Simulation summary

1. thallium calcium selenide Tl2CaSe2 (R-3m, #166): DFT-HSE06 computed direct band gap 1.70 eV
2. wurtzite-stannite Cu2ZnGeS4 (Pmn21): DFT-r2SCAN lattice contribution to the thermal conductivity at 300 K, maximized over direction (Boltzmann equation, r2SCAN functional) 9.33 W/(m·K)
3. caesium fluoride (CsF) (P63/mmc, #194): DFT-r2SCAN highest Γ-point phonon frequency without LO–TO splitting 240 cm⁻¹, relative contribution of the strongest band to the total infrared intensity 64 %, band strength A of the most intense infrared absorption 193 km/mol per formula unit, volume-normalized sum of all IR mode intensities 5.64 km/mol per Å³, position of the strongest IR band 141 cm⁻¹ [measured: CsF (Fm-3m): highest zone-centre phonon = 127 cm⁻¹ (film, far-infrared transmission)]
4. lithium trisilicate (Li2Si3O7) (Cmc21, #36), (100) facet: DFT-r2SCAN surface energy 0.31 J m⁻²
5. radium zirconium oxide RaZrO3 (Pm-3m, #221): G0W0 from r2SCAN, with spin-orbit coupling where it matters, averaged at 300 K, over all directions ⟨mh*⟩ (G₀W₀) 2.22 m0
6. Ge2HfPbTe6 (R3, #146), temperature: 300: Boltzmann equation in PET-MAD, on a structure that the potential relaxed and DFT didn't Tr(κL)/3 at 300 K (BTE, ML interatomic potential) 2.20 W/(m·K), maximum directional lattice thermal conductivity κ_lat at T = 300 K (BTE with MLIP force constants) 3.00 W/(m·K), lowest directional lattice thermal conductivity at 300 K from the Boltzmann transport equation with a machine-learning interatomic potential 0.61 W/(m·K), highest-to-lowest directional ratio of lattice thermal conductivity κl at 300 K obtained by solving the BTE with a machine learning potential (MLP) 4.95, κL,avg (300 K, isotopically pure, BTE, MLIP) 2.21 W/(m·K), mean relative phonon linewidth at 300 K (BTE, machine-learning potential) 1.40 %
7. cadmium tantalum niobium oxide CdTaNbO6 (P3, #143): DFT-r2SCAN bulk modulus B 129 GPa
8. C11b niobium disilicide: DFT-r2SCAN V/N 14.7 A^3/atom [measured: NbSi2 (P6222): volume = 14.60 Å³/atom (diffraction)]
9. GeSb2Te (R3m, #160): DFT-HSE06 computed direct band gap 0.90 eV
10. AsPZn3 (Pmm2, #25): r2SCAN+rVV10 mass per unit volume 5.37 g/cm^3, energy relative to the most stable decomposition products 59 meV atom⁻¹, atomisation energy per atom 2.50 eV/atom, DOS at the Fermi level 0.07 per eV per atom
11. intermetallic Fe2Pd3 (Cmcm, #63): DFT-r2SCAN V/N 14.2 A^3/atom
12. indium(II) sulfide (InS) (P63/mmc, #194), gap: HSE06, wavelength: 589, thickness: 500: r2SCAN with spin-orbit coupling, by independent particles and with the shift to HSE06's gap polarization anisotropy of the absorption onset with spin-orbit coupling 1.36 eV, optical absorption coefficient at 589 nm including spin-orbit coupling 2.03 per μm, maximum theoretical photovoltaic efficiency of a 500 nm thick absorber layer including spin-orbit coupling 24.8 %, ε∞ (IPA+SOC) 6.59
13. Hf4V3C3Cl7F (P3m1): DFT-r2SCAN total solar absorptance of a smooth, flat surface 70 %, visible light transmission (VLT) at 200 nm film thickness 4 %, quasi-static Q_LSPR (−ε1/ε2) at 555 nm 0.00, reflectance at 555 nm 19 %
14. In4P2Te2Se (Imm2): r2SCAN+rVV10 mass per unit volume 5.28 g/cm^3, atomisation energy per atom 3.24 eV/atom
15. FNd3O4 (R-3m, #166): DFT-r2SCAN mass per unit volume 7.02 g/cm^3, energy relative to the most stable decomposition products 9 meV atom⁻¹
16. NaPrSnS3 (P3m1), (01-12) surface: r2SCAN+rVV10 surface energy 0.49 J m⁻²
17. strontium titanium oxide Sr2TiO3 (Immm, #71): DFT-r2SCAN largest site-resolved magnetic moment 0.25 μB, magnetisation μ0M 0.00 T, absolute value of the spin polarization at EF 0.00 %, min(E_non-FM) − EFM -17 meV per magnetic atom
18. zirconium titanium silicide ZrTiSi (P-62m, #189): phonons alone in r2SCAN, at 300 K electron MFP at 300 K from r²SCAN 7.0 nm
19. NbMoTcS6 (P1): HSE06+D3 V/N 16.8 A^3/atom
20. ThSi2-type yttrium disilicide (I41/amd, #141): DFT-r2SCAN magnetic moment per atom 0.00 μ_B/atom
21. B3F5O2 (Cc, #9): DFT-r2SCAN electronic part of the relative permittivity (εel) 1.90, lowest zone-center optical phonon frequency 21 cm⁻¹, highest phonon frequency at Γ with the non-analytical term correction 1486 cm⁻¹
22. SiS2 (Fdd2): r2SCAN+rVV10 bulk modulus B 25 GPa
23. YSi3O (P-3m1): DFT-HSE06 computed direct band gap 1.64 eV
24. bismuth beryllium oxide Bi2BeO4 (Fddd, #70), (111) facet: DFT-r2SCAN surface energy 0.01 J m⁻²